| crystal | space group | system | theory | result | measured |
|---|---|---|---|---|---|
| tetragonal BaPd2SnAs | P4/nmm | - | DFT (r2SCAN) | average Bader volume per Ba atom 24.9 Å^3; average Bader volume per Pd atom 21.3 Å^3; average Bader volume per Sn atom 23.3 Å^3; average Bader volume per As atom 21.6 Å^3 | - |
| orthorhombic LuSeCl | Pmmn | - | r2SCAN+rVV10 shifted to the HSE06 gap | long-wavelength refractive index 2.20; electronic contribution to the dielectric constant 4.86; n at 589 nm 2.31; long-wavelength Δn 0.241; optical birefringence at 589 nm 0.310; V-number 16 | - |
| RbLiThCl6 | P-31c | - | r2SCAN+rVV10 | volume 31.7 Å^3/atom | - |
| trigonal InAlWO6 | P-31c | - | DFT (r2SCAN) | n(W 5d) per atom summed over filled states 3.0; barycentre of the filled part of the W 5d band referenced to the valence band edge Ev -4.24 eV; n(O 2p) per atom summed over filled states 4.9; barycentre of the filled part of the O 2p band referenced to the valence band edge Ev -2.35 eV | - |
| monoclinic La4RuZn | C2/c | - | DFT (r2SCAN) | real relative permittivity (n² − k²) at 633 nm 1.2; absorptive part ε2 of the complex permittivity for 633 nm light 18 | - |
| monoclinic SrCoN3 | C2/m | - | DFT (r2SCAN) | largest local spin moment inside an integration sphere 1.11 μB | - |
| Sc2NiZn16 | R3m | - | DFT (r2SCAN) | compression modulus 102 GPa | - |
| triclinic C30H32N6NiO4P2S4 | P-1 | - | r2SCAN+rVV10 | Nv at 300 K 2.8e+20 cm⁻³; energy separation to the next valence band of the same spin 0.53 eV; energy separation between the spin-up and spin-down valence-band maxima 0.60 eV | - |
| triclinic Ag2W2O7 | P-1 | - | DFT (r2SCAN) | calculated logarithmic volume derivative of the minimum direct bandgap 1.34 eV; bulk modulus −V(∂P/∂V) 55.6 GPa | - |
| Dy3Mn3Ga2Si | P-62m | - | DFT (r2SCAN) | mean Bader charge on dysprosium atoms 1.44 e; mean Bader charge on manganese atoms 0.11 e; mean Bader charge on gallium atoms -1.56 e; mean Bader charge on silicon atoms -1.52 e | - |
| tetragonal Sr2Ir3CuAs4 | P-4m2 | 193Ir Mössbauer parameters | DFT (r2SCAN) | average Mössbauer isomer shift (IS) referenced to iridium metal -0.13 mm/s | - |
| orthorhombic Mg5ZrPd6 | Immm | - | DFT (r2SCAN) | compression modulus 108 GPa | - |
| orthorhombic BiCuSCl2 | Cmcm | - | hybrid DFT (HSE06) | calculated smallest direct gap 1.63 eV; calculated band gap in the presence of spin-orbit coupling 1.26 eV; calculated direct gap Eg,dir with spin-orbit coupling included 1.26 eV | optical gap 1.25 eV (at an unstated temperature, by diffuse reflectance, on a polycrystalline sample), band gap 1.25 eV (orthorhombic Cmcm, powder, UV-vis-NIR diffuse reflectance) |
| monoclinic NiPu2O8 | C2/m | - | DFT (r2SCAN) | volume 12.2 Å^3/atom | - |
| C14H18Br4GeN2 | Cmce | - | r2SCAN+rVV10 | ΔEf -0.17 eV/atom | - |
| triclinic C14H20O2S | P1 | - | r2SCAN+rVV10 shifted to the HSE06 gap | RI at 589 nm (vibration direction 22° from b) 1.61; refractive index at 589 nm in a direction 18° from the a axis 1.71; principal index of refraction at λ = 589 nm with vibration direction 16° from c 1.82 | - |